Computed values

HSE06@PBE predicts that Li2SbNbO6 [R3] has a calculated minimum direct band gap of 4.907 eV.
SevenNet-l3i5 (machine-learned potential) gives TiGeC2 [P3m1] a volume per atom of 12.8 Å³/atom.
PBE+U predicts that GdCo12C6 [R-3m] has a highest spin moment of any atom of 6.910 Bohr magnetons.
Tersoff (force field) gives GeSi11 [C2] a lowest optical phonon frequency at Γ (imaginary shown as negative) of 167.2 1/cm.
TPSS predicts that rock-salt ScN (under uniaxial strain of -3.6% in the [110] direction, other dimensions fixed) has a calculated bandgap of 0.00 eV. Experimentally, unstrained ScN (rock salt, Fm-3m) has a band gap of 1.2 eV (ARPES).
SevenNet-0 (machine-learned potential) gives GaAlSbBi [Pmm2] a volume per atom of 31.8 Å³/atom.
PBEsol predicts that Ti6BSi2 [P-62m] (remark: doubtful: it includes the strain energy of another functional's geometry) has a formation enthalpy of -0.70 eV per atom.
PBE gives Co3In2 [R-3m] a volume per atom of 15.5 Å³/atom.